DFT results

Q: What does PET-OMat-S (machine-learned potential) give for Ga7PAs5Sb in No. 160?
A: The shear modulus (Hill average) is 36.36 GPa, the Young's modulus (Hill average) is 90.19 GPa, the elastic constant C11 is 110.8 GPa, the elastic constant C12 is 33.67 GPa, the elastic constant C13 is 27.60 GPa and the elastic constant C33 is 121.4 GPa.

Q: What does r2SCAN+rVV10 give for ordered PbCdS1.5Te0.5 in No. 6?
A: The calculated smallest direct gap is 1.534 eV.

Task: estimate the GGA-PBEsol result for SrNiSi in P4/nmm.
Answer: volume 22 Å³/atom

Experimentally, PbTiO3 (P4mm) has a = 3.896, c = 4.136 Å (tetragonal perovskite type).
Task: estimate the r²SCAN result for tetragonal PbTiO3 in P4mm (remark: doubtful: two programs disagree under PBEsol).
Answer: lattice constant c 4.356 Å

Q: What does r²SCAN give for Rh4Ni in Immm (remark: without LO-TO splitting)?
A: The top optical phonon is 228 cm-1.

Q: What does PET-OMat-S (machine-learned potential) give for MgIn2Cl4 in C2/m?
A: The energy of formation is -1.4 eV/atom.

Task: estimate the r2SCAN+D4 result for rubidium actinium sulfide (RbAcS2) in No. 194.
Answer: hole mass (harmonic mean over directions) 2.378 m_e

Q: What does revTPSS give for AcScTeO6 in No. 149?
A: The energy of formation is -2.5 eV/atom.

Q: What does GGA-PBEsol give for Ba3SSe2 in No. 15 (remark: without LO-TO splitting)?
A: The top optical phonon is 183 cm-1.

Q: What does PBEsol+SOC give for cesium potassium silver carbide (Cs2KAg3C6) in No. 12 (remark: doubtful: it includes the strain energy of another functional's geometry)?
A: The energy of formation is 0.4 eV/atom.

Q: What does PET-MAD-S 1.6 (machine-learned potential) give for Ba4P2O in Cmce (+1% biaxial strain in the (001) plane)?
A: The energy relative to the unstrained cell is 1.164 meV/atom and the mean in-plane stress, positive in tension is 0.567 GPa.

Task: estimate the GGA-PBEsol result for lead mercury tin sulfide (PbHgSnS3) in No. 156.
Answer: energy of formation -0.4 eV/atom

Task: estimate the GGA-PBEsol result for AlGeO3 in P-31m.
Answer: bulk modulus 137 GPa

Task: estimate the r²SCAN result for Ga3Al2P4N in No. 160.
Answer: lowest optical phonon at the zone centre (negative if imaginary) 62.01 cm⁻¹

Q: What does PET-OMAD-S+D3(BJ) (machine-learned potential) give for the Rb-K-Ag-Bi compound Rb3K2AgBi2 in No. 166?
A: The volume is 37 Å³/atom.

Task: estimate the GGA-PBEsol result for the Ce-Pt-In compound CePtIn3 in No. 107.
Answer: volume 23 Å³/atom

Q: What does HSE give for the Co-Fe-Zn compound Co2FeZn in No. 123 (remark: doubtful: it relaxed to a cell whose proportions differ from the given one's by over 8%)?
A: The volume is 12 Å³/atom.

Task: estimate the HSE result for NbCu in P4/mmm.
Answer: density of states within about 0.2 eV of the Fermi level 0.597 states/eV per atom and mean Fermi velocity 6.741 10⁵ m/s

In experiments on unstrained Mg2Si (Fm-3m), the band gap is 0.78 eV (0 K).
Q: What does HSE give for antifluorite Mg2Si ([001] axis strained uniaxially by +2.4%)?
A: The calculated band gap is 0.5 eV.

Q: What does DFT-LDA give for Na3WO3F3 in R3 (+2.4% uniaxial strain along [0001])?
A: The volume is 13 Å³/atom.

Q: What does GGA-PBEsol give for ordered Cd0.8Mg0.2S0.8Se0.2 in No. 160 (biaxially strained by +1.6% in the (11-20) plane)?
A: The volume is 25 Å³/atom.

In the lab, InTe (Fm-3m) shows a volume of 29.22 Å³/atom (diffraction).
Q: What does HSE give for InTe-I?
A: The volume is 33 Å³/atom.

Task: estimate the MACE-MPA-0 (machine-learned potential) result for Mg3Zn3S2Te4 in No. 156.
Answer: energy of formation -0.8 eV/atom

Q: What does SevenNet-l3i5 (machine-learned potential) give for gadolinium copper manganese germanide (GdCuMnGe2) in No. 119 (under biaxial strain of -3.6% in the (100) plane, other dimensions fixed)?
A: The lowest optical phonon at the zone centre (negative if imaginary) is 96.31 cm⁻¹.